Calculations on GaNbC2 (P63mc) with DFT (PBEsol) yield a volume of 13.5 Å³ per atom.
With MACE-MPA-0 (machine-learned potential), we obtain for TiTaSi2 (R-3m) (+1% biaxial strain in the (0001) plane) a volume of 16.5 Å³ per atom.
With DFT (PBEsol), we obtain for NbRu3O8 (Cmmm) a volume of 10.8 Å³ per atom.
When unstrained BaTiO3 (Pm-3m) is measured, the volume is 13.14 Å³/atom (298 K, diffraction). With DFT (PBE), we obtain for cubic perovskite BaTiO3 (-1% biaxial strain parallel to (111)) a volume of 12.9 Å³ per atom.
With MACE-MPA-0 (machine-learned potential), we obtain for Sn3Ge2Si (P3m1) a volume of 28.6 Å³ per atom.
With MACE-MPA-0 (machine-learned potential), we obtain for Si4CGe3 (Amm2) (+0.5% axial strain in the [010] direction) a volume of 18.6 Å³ per atom.
With SevenNet-0 (machine-learned potential), we obtain for Sc4InB2N7 (Cm) (+1% biaxial strain in the (001) plane) a volume of 12.2 Å³ per atom.
With r2SCAN meta-GGA, we obtain for TiMoS3 (P21/m) (-1.5% biaxial strain parallel to (001)) a volume of 16.6 Å³ per atom.